First-principles data

Formula & Symmetry & Functional & Remark & Result & experiment \\
\hline
monoclinic CrO(AsO$_{4}$) & Cc, No. 9 & r2SCAN meta-GGA & - & largest atomic magnetic moment 0.78 μ_B; volume magnetization μ$_{0M}$ 0.00 T; energy gain of the FM state over the most stable alternative spin configuration -1 meV per magnetic atom & - \\
tetragonal gadolinium oxytelluride (Gd$_{2}$O$_{2}$Te) & I4/mmm, No. 139 & r2SCAN meta-GGA & - & largest atomic magnetic moment 6.85 μ_B; volume magnetization μ$_{0M}$ 0.00 T; energy gain of the FM state over the most stable alternative spin configuration -6 meV per magnetic atom & - \\
orthorhombic Li$_{2}$MnOS & I2$_{1}$2$_{1}$2$_{1}$, No. 24 & r2SCAN meta-GGA & - & largest atomic magnetic moment 3.86 μ_B; volume magnetization μ$_{0M}$ 0.00 T; energy gain of the FM state over the most stable alternative spin configuration -206.3 meV per magnetic atom & - \\
monoclinic Li$_{2}$MnF$_{4}$ & C2/m, No. 12 & PBE+U & - & largest atomic magnetic moment 4.29 μ_B; volume magnetization μ$_{0M}$ 0.00 T; energy gain of the FM state over the most stable alternative spin configuration -7 meV per magnetic atom & - \\
monoclinic La$_{2}$FeCrO$_{6}$ & P2$_{1}$/c, No. 14 & r²SCAN+U & - & largest atomic magnetic moment 3.93 μ_B; volume magnetization μ$_{0M}$ 0.00 T; energy gain of the FM state over the most stable alternative spin configuration -110 meV per magnetic atom & - \\
K2MgPdF6 & Pmma & r2SCAN meta-GGA & - & largest atomic magnetic moment 1.42 μ_B; volume magnetization μ$_{0M}$ 0.16 T & - \\
trigonal BaFe$_{2}$Si$_{2}$O$_{8}$ & P31m, No. 157 & r²SCAN+U & - & largest atomic magnetic moment 3.69 μ_B; volume magnetization μ$_{0M}$ 0.00 T; energy gain of the FM state over the most stable alternative spin configuration -261 meV per magnetic atom & - \\
monoclinic KCo$_{2}$O$_{3}$ & Cc, No. 9 & r²SCAN+U+rVV10 & - & largest atomic magnetic moment 2.73 μ_B; volume magnetization μ$_{0M}$ 0.14 T; energy gain of the FM state over the most stable alternative spin configuration -137 meV per magnetic atom & - \\
orthorhombic iron(II) bromide (FeBr$_{2}$) & Pnma, No. 62 & r²SCAN+U+rVV10 & - & largest atomic magnetic moment 3.62 μ_B; volume magnetization μ$_{0M}$ 0.00 T; energy gain of the FM state over the most stable alternative spin configuration -21 meV per magnetic atom & FeBr2 (P-3m1): saturation moment per atom = 1.416 μB (in a saturating field, 4.2 K, magnetization above the metamagnetic transition at 3.15 T); FeBr2 (hexagonal, P-3m1): ordered moment = 4.4 μB (for Fe, neutron diffraction) \\
trigonal dichromium nitride (Cr$_{2}$N) & P$\bar{3}$1m, No. 162 & r2SCAN meta-GGA & - & largest atomic magnetic moment 2.14 μ_B; volume magnetization μ$_{0M}$ 0.00 T; Fermi-level spin polarization magnitude 0.0 %; energy gain of the FM state over the most stable alternative spin configuration -169 meV per magnetic atom & - \\
tetragonal K$_{2}$Yb$_{2}$Sb$_{2}$F & I4/mmm, No. 139 & r2SCAN meta-GGA & - & largest atomic magnetic moment 0.33 μ_B; volume magnetization μ$_{0M}$ 0.00 T; Fermi-level spin polarization magnitude 0.0 %; energy gain of the FM state over the most stable alternative spin configuration -0.9 meV per magnetic atom & - \\
monoclinic Gd$_{4}$PdO$_{7}$ & C2/m, No. 12 & r2SCAN meta-GGA & - & largest atomic magnetic moment 6.85 μ_B; volume magnetization μ$_{0M}$ 0.00 T; energy gain of the FM state over the most stable alternative spin configuration -4 meV per magnetic atom & - \\
monoclinic Fe$_{3}$OCl$_{5}$ & Cm, No. 8 & r²SCAN+rVV10 & the magnetic order is undecided & largest atomic magnetic moment 3.42 μ_B; volume magnetization μ$_{0M}$ 0.28 T; Fermi-level spin polarization magnitude 26 %; energy gain of the FM state over the most stable alternative spin configuration -41 meV per magnetic atom & - \\
trigonal AgGdTe$_{2}$ & P3m1, No. 156 & r²SCAN+rVV10 & - & largest atomic magnetic moment 7.02 μ_B; volume magnetization μ$_{0M}$ 0.00 T; energy gain of the FM state over the most stable alternative spin configuration -2 meV per magnetic atom & - \\
monoclinic Mn$_{2}$CrI$_{6}$ & P2$_{1}$/c, No. 14 & r²SCAN+U+rVV10 & the magnetic order is undecided & largest atomic magnetic moment 4.61 μ_B; volume magnetization μ$_{0M}$ 0.00 T; energy gain of the FM state over the most stable alternative spin configuration -8 meV per magnetic atom & - \\
triclinic TiICl$_{2}$ & P1, No. 1 & r²SCAN+U & - & largest atomic magnetic moment 0.86 μ_B; volume magnetization μ$_{0M}$ 0.09 T; energy gain of the FM state over the most stable alternative spin configuration 1 meV per magnetic atom & - \\
monoclinic LiCoCrO$_{3}$ & C2/m, No. 12 & r²SCAN+U & - & largest atomic magnetic moment 2.61 μ_B; volume magnetization μ$_{0M}$ 1.29 T; energy gain of the FM state over the most stable alternative spin configuration 7 meV per magnetic atom & - \\
trigonal Mn$_{2}$Be$_{4}$C$_{3}$ & P$\bar{3}$m1, No. 164 & r²SCAN+rVV10 & - & largest atomic magnetic moment 3.09 μ_B; volume magnetization μ$_{0M}$ 0.00 T; Fermi-level spin polarization magnitude 0.0 %; energy gain of the FM state over the most stable alternative spin configuration -271 meV per magnetic atom & - \\
orthorhombic TiFeAs & Pnma, No. 62 & DFT (PBE) & - & largest atomic magnetic moment 0.50 μ_B; volume magnetization μ$_{0M}$ 0.00 T; Fermi-level spin polarization magnitude 0.0 %; energy gain of the FM state over the most stable alternative spin configuration -3 meV per magnetic atom & - \\
Na3Fe2(PO4)3 & C2/c & r²SCAN+U & - & largest atomic magnetic moment 4.00 μ_B; volume magnetization μ$_{0M}$ 0.00 T; energy gain of the FM state over the most stable alternative spin configuration -21 meV per magnetic atom & - \\
monoclinic Li$_{5}$FeN$_{3}$ & C2/m, No. 12 & r2SCAN meta-GGA & - & largest atomic magnetic moment 2.48 μ_B; volume magnetization μ$_{0M}$ 0.00 T; energy gain of the FM state over the most stable alternative spin configuration -190 meV per magnetic atom & - \\
Rb2FeF6 & C2/m & r²SCAN+U & the magnetic order is undecided & largest atomic magnetic moment 3.29 μ_B; volume magnetization μ$_{0M}$ 0.33 T; energy gain of the FM state over the most stable alternative spin configuration 0.0 meV per magnetic atom & - \\
monoclinic V$_{3}$F$_{8}$ & C2/m, No. 12 & r²SCAN+U & the magnetic order is undecided & largest atomic magnetic moment 2.05 μ_B; volume magnetization μ$_{0M}$ 0.58 T; energy gain of the FM state over the most stable alternative spin configuration 0.0 meV per magnetic atom & - \\
orthorhombic MnIBr & Pmn2$_{1}$, No. 31 & r2SCAN meta-GGA & - & largest atomic magnetic moment 4.47 μ_B; volume magnetization μ$_{0M}$ 0.00 T; energy gain of the FM state over the most stable alternative spin configuration -41 meV per magnetic atom & - \\
rhombohedral SrFe$_{2}$O(BO$_{3}$)$_{2}$ & R$\bar{3}$, No. 148 & r2SCAN meta-GGA & - & largest atomic magnetic moment 3.54 μ_B; volume magnetization μ$_{0M}$ 0.00 T; energy gain of the FM state over the most stable alternative spin configuration -230 meV per magnetic atom & - \\
orthorhombic GdZn$_{2}$ & Imma, No. 74 & DFT (PBE) & - & largest atomic magnetic moment 7.06 μ_B; volume magnetization μ$_{0M}$ 1.39 T; Fermi-level spin polarization magnitude 20 %; energy gain of the FM state over the most stable alternative spin configuration 6.5 meV per magnetic atom & - \\
low-temperature orthorhombic lanthanum cuprate & - & r2SCAN meta-GGA & - & largest atomic magnetic moment 0.50 μ_B; volume magnetization μ$_{0M}$ 0.00 T; energy gain of the FM state over the most stable alternative spin configuration -95 meV per magnetic atom & ordered moment = 0.6 μB (for Cu, neutron diffraction) \\
orthorhombic rubidium ferrite (RbFeO$_{2}$) & Ima2, No. 46 & r²SCAN+U+rVV10 & - & largest atomic magnetic moment 3.66 μ_B; volume magnetization μ$_{0M}$ 0.00 T; energy gain of the FM state over the most stable alternative spin configuration -342.5 meV per magnetic atom & RbFeO2 (Pbca): ordered moment = 3.925 μB (for Fe, neutron powder diffraction) \\
CeFeSi3 & I4mm & r2SCAN meta-GGA & the magnetic order is undecided & largest atomic magnetic moment 0.39 μ_B; volume magnetization μ$_{0M}$ 0.00 T; Fermi-level spin polarization magnitude 0.0 % & - \\
monoclinic WICl$_{2}$ & C2, No. 5 & r²SCAN+U+rVV10 & - & largest atomic magnetic moment 1.90 μ_B; volume magnetization μ$_{0M}$ 0.00 T; energy gain of the FM state over the most stable alternative spin configuration -34 meV per magnetic atom & - \\
rhombohedral La$_{2}$Fe$_{5}$Co$_{9}$Zn$_{3}$ & R3m, No. 160 & r2SCAN meta-GGA & - & largest atomic magnetic moment 2.94 μ_B; volume magnetization μ$_{0M}$ 1.16 T; Fermi-level spin polarization magnitude 54 %; energy gain of the FM state over the most stable alternative spin configuration 72 meV per magnetic atom & - \\
UPSe & P4/nmm & DFT (PBE) & - & largest atomic magnetic moment 2.00 μ_B; volume magnetization μ$_{0M}$ 0.42 T; Fermi-level spin polarization magnitude 86 %; energy gain of the FM state over the most stable alternative spin configuration 10 meV per magnetic atom & ordered moment = 1.35 μB (for U, 4 K, neutron powder diffraction); UPSe (I4/mmm): saturation moment per atom = 0.3433 μB (5 K, spontaneous moment from easy-axis magnetisation) \\